Computed values

CoNiZn2 (P4/mmm) by HSE (remark: without LO-TO splitting) => highest optical phonon frequency at Γ 244 1/cm
orthorhombic InN5Sc3Y (Imm2, #44) by PET-OMAD-S (machine-learned potential) (remark: without LO-TO splitting) => highest optical phonon frequency at Γ 614 1/cm
β-Ge2Mo (I4/mmm, #139) by GGA-PBEsol (remark: without LO-TO splitting) => highest optical phonon frequency at Γ 265 1/cm
tetragonal Ge2MoTaV2 (P4mm, #99) by PET-OMAD-S (machine-learned potential) (remark: without LO-TO splitting) => highest optical phonon frequency at Γ 323 1/cm
rhombohedral Mo2N (R-3m, #166) by MACE-MPA-0 (machine-learned potential) (remark: without LO-TO splitting) => highest optical phonon frequency at Γ 497 1/cm
trigonal As3Ga3InSb (P3m1, #156) by PET-MAD-S 1.6 (machine-learned potential) (remark: without LO-TO splitting) => highest optical phonon frequency at Γ 261 1/cm
rhombohedral MgSeTeZn (R3m, #160) by GGA-PBEsol (remark: without LO-TO splitting) => highest optical phonon frequency at Γ 271 1/cm
orthorhombic F6NO2Ru (Cmmm, #65), under 6 GPa by r2SCAN+D3(BJ) (remark: without LO-TO splitting) => highest optical phonon frequency at Γ 2464 1/cm
V3Mo3Ge2Si (P-62m) by GGA-PBEsol (remark: without LO-TO splitting) => highest optical phonon frequency at Γ 485 1/cm
orthorhombic AgC4N3 (Ima2, #46) by HSE06+D3 (remark: without LO-TO splitting) => highest optical phonon frequency at Γ 2390 1/cm
BaPt2Cu3 (P6/mmm) by PET-OMat-S (machine-learned potential) (remark: without LO-TO splitting) => highest optical phonon frequency at Γ 214 1/cm
monoclinic B6Cr3Mo2W (C2, #5) by MACE-MPA-0 (machine-learned potential) (remark: without LO-TO splitting) => highest optical phonon frequency at Γ 785 1/cm
tetragonal CsGaMg2Se4 (I-42m, #121) by HSE (remark: without LO-TO splitting) => highest optical phonon frequency at Γ 253 1/cm
CO2 (P42/mnm) by r2SCAN+D3(BJ) (remark: without LO-TO splitting) => highest optical phonon frequency at Γ 2371 1/cm [experimental value: CO2 (alpha-CO2 (cubic), Pa-3): highest zone-centre phonon 2344 cm⁻¹ (film, 65 K, infrared transmission spectroscopy)]
tetragonal Cu2NiSi (I4/mmm, #139) by MACE-MPA-0 (machine-learned potential) (remark: without LO-TO splitting) => highest optical phonon frequency at Γ 266 1/cm
rhombohedral B4Ni (R-3m, #166), +2% biaxial strain in (0001), no Poisson relaxation by MACE-MPA-0 (machine-learned potential) (remark: without LO-TO splitting) => highest optical phonon frequency at Γ 719 1/cm
tetragonal CuTiZn (P4mm, #99) by PET-OMat-S (machine-learned potential) (remark: without LO-TO splitting) => highest optical phonon frequency at Γ 224 1/cm
tetragonal AlGeMn2 (I4mm, #107) by HSE12s (remark: without LO-TO splitting) => highest optical phonon frequency at Γ 449 1/cm
tetragonal FeGeK2Te4 (I-42m, #121), uniaxially strained by -0.5% along [001] by GGA-PBEsol (remark: without LO-TO splitting) => highest optical phonon frequency at Γ 244 1/cm
cubic NiV (Pm-3m, #221), same cell size and shape as MoV by vdW-DF2 (remark: without LO-TO splitting) => highest optical phonon frequency at Γ 101 1/cm
LaNiBi (F-43m), +2.4% shear strain between [001] and [110] by HISS+SOC (remark: without LO-TO splitting) => highest optical phonon frequency at Γ 141 1/cm
monoclinic Ga2In2Se3Te (Cm, #8), +2% biaxial strain in (100), no Poisson relaxation by rVV10 (remark: without LO-TO splitting) => highest optical phonon frequency at Γ 251 1/cm
CsNaMg2Sb2 (P-3m1) by HSE (remark: without LO-TO splitting) => highest optical phonon frequency at Γ 254 1/cm
tetragonal Br4I2Li2Te (I4/m, #87) by MACE-MPA-0 (machine-learned potential) (remark: without LO-TO splitting) => highest optical phonon frequency at Γ 247 1/cm